First-principles data

* tetragonal FeIr2Rh (I-4m2, #119), 4 GPa: PBEsol (remark: without LO-TO splitting) highest Γ-point phonon frequency 227 cm⁻¹
* monoclinic SnSiGe2 (C2/m, #12): PET-OMAD-S (machine-learned potential) frequency of the lowest Γ-point optical mode (negative values denote imaginary frequencies) 41.46 cm⁻¹
* hexagonal Ti6Ga2C (P-62m, #189): GAM E_form -0.37 eV/atom
* tetragonal Ti5S4 (I4/m, #87): HSE06 N(E) within ~0.4 eV of E_F 0.533 states/eV per atom
* Sr2In2O5 (I-42m): r2SCAN orientationally averaged effective hole mass (harmonic average) 1.956 m0
* trigonal Na2ThAs2 (P-3m1, #164), (11-20) biaxial strain, ε = -1.2%: HSE06 calculated minimum vertical band gap 2.106 eV, strain energy 2.222 meV/atom, average in-plane stress (tensile positive) -1.147 GPa
* CdZn6S7 (R3m): Stillinger-Weber (force field) bulk modulus 77 GPa
* orthorhombic Pd5Ag3 (Cmmm, #65), +1.6% strain along [010], no Poisson relaxation: r2SCAN N(E) within ~0.2 eV of E_F 0.736 states/eV per atom, strain energy 2.126 meV/atom, σ_uniaxial (tensile > 0) 2.796 GPa
* HfTiNb8 (Cmmm), +3% biaxial strain in the (010) plane: r2SCAN V/N 18.5 A^3/atom
* tetragonal Sr2Ag2SeTeF2 (P4mm, #99): PBE0 calculated band gap 2.59 eV
* orthorhombic scandium oxyorthosilicate (Sc2SiO5) (Cmc21, #36): HSE06 (remark: without LO-TO splitting) highest Γ-point phonon frequency 1032 cm⁻¹
* hexagonal KBrCl2 (P63/mmc, #194): PBEsol V/N 39.6 A^3/atom
* tetragonal ZnAg3Zr4Bi4 (I4mm, #107): PET-OMat-S (machine-learned potential) frequency of the lowest Γ-point optical mode (negative values denote imaginary frequencies) 55.06 cm⁻¹
* rhombohedral Sn9Si (R3m, #160): GFN1-xTB (tight binding) (remark: without LO-TO splitting) highest Γ-point phonon frequency 327 cm⁻¹
* hexagonal Y2ScAl6 (P6/mmm, #191): HSE06 frequency of the lowest Γ-point optical mode (negative values denote imaginary frequencies) 138.2 cm⁻¹
* orthorhombic Sr3BaS4 (Cmmm, #65): PBEsol V/N 27.9 A^3/atom
* cubic HfAuGa (F-43m, #216), (001) biaxial strain, ε = +3%: r2SCAN V/N 20.5 A^3/atom
* rhombohedral Cd4SSeTe2 (R-3m, #166), 1.5 GPa: HSE06 V/N 24.2 A^3/atom
* BaLaZn2Ge2 (P-3m1): SevenNet-l3i5 (machine-learned potential) E_form -0.63 eV/atom
* YN2 (C2/c), on the lattice of LaN2: HSE06 N(E) within ~0.2 eV of E_F 0.320 states/eV per atom
* full-Heusler MnRh2Sb (Fm-3m, #225): PBEsol E_form -0.26 eV/atom
* cubic TiV2Ir (F-43m, #216): PBEsol (remark: without LO-TO splitting) highest Γ-point phonon frequency 299 cm⁻¹
* tetragonal Zr2CuSn (P4/mmm, #123), cell parameters taken from Ti2CuSn: HSE06 N(E) within ~0.2 eV of E_F 0.601 states/eV per atom
* orthorhombic lithium metatitanate (Li2TiO3) (Cmmm, #65): r2SCAN E_form -2.84 eV/atom [observed: Li2TiO3 (C2/c): formation enthalpy -1670 kJ/mol (298 K, Kubaschewski's thermochemical tables)]
* rhombohedral TlCu2InCl6 (R-3, #148): SCAN (remark: doubtful) orientationally averaged effective hole mass (harmonic average) 5.581 m0
* tetragonal SnSi3S8 (P-4, #81): PBEsol mean electronic dielectric constant ε_∞ 5.693, lattice thermal conductivity at 300 K, averaged over x, y and z 3.746 W m⁻¹ K⁻¹, phonon thermal conductivity perpendicular to the c-axis at 300 K 3.939 W m⁻¹ K⁻¹, κ_ph ∥ c at 300 K 3.359 W m⁻¹ K⁻¹, direction-averaged lattice contribution to the thermal conductivity at 300 K with every element isotopically pure 3.791 W m⁻¹ K⁻¹, n_avg (long-wavelength limit, mean over directions) 2.386
* Ba2PbF6 (Immm), +1.6% biaxial strain in the (010) plane, other dimensions held: optB88-vdW calculated minimum vertical band gap 5.200 eV
* Hf2SnN (R3m): HSE12s calculated band gap 0.00 eV
* Sc3PtO (Pm-3m): LDA E_form -1.93 eV/atom
* rhombohedral Hf3S2SeTe3 (R3, #146), (0001) biaxial strain, ε = -1%: rVV10 V/N 27.2 A^3/atom
* orthorhombic FrAuSe (Cmcm, #63), cell parameters taken from FrAuS: PBEsol (remark: doubtful) total (electronic + ionic) dielectric constant 8.3
* trigonal ReSeTe (P3m1, #156), cell parameters taken from CrSeTe: rVV10 (remark: without LO-TO splitting) highest Γ-point phonon frequency 185 cm⁻¹